Computed values

NaSbP2Se6 [P2_1, #4] / a photodiode's simulation (drift-diffusion, with HSE06's gap and AMSET on r2SCAN's bands) / PD bandwidth: 0.21 GHz / bandwidth-efficiency product (BEP): 0.21 GHz / saturation current density J_sat: 23.4 A/cm² / QE at 355 nm: 100 %
Tl2ThTe3 [C2/m] / derived from AMSET without the carriers' screening of phonons (r2SCAN's bands fitted to HSE06's, with spin-orbit coupling), and from the phonons' Boltzmann equation (r2SCAN+rVV10) / dimensionless figure of merit at 600 K, optimised over electron concentration, with the phonon thermal conductivity scaled from 300 K: 0.653
La3S4 [I4/mmm, #139] / r2SCAN / net magnetization: 0.00 μ_B/atom
ordered ZnTe0.5S0.5 [I-42d, #122] / r2SCAN+rVV10 / density: 5.16 g/cm³ / decomposition energy ΔEd (compound minus competing phases): 37 meV per atom / cohesive energy Ec: 2.95 eV/atom
MoMn2B4 [Immm, #71], (112)-oriented surface / r2SCAN / E_surf: 1.98 J/m²
Ta2SnC [P63/mmc] / r2SCAN / formation energy per atom: -0.38 eV/atom
hexagonal FeSn / r2SCAN / atomic volume: 18.4 Å³/atom [expt.: volume 18.15 Å³/atom (diffraction)]
La3Ge2Cl [Immm, #71] / r2SCAN / incompressibility: 52 GPa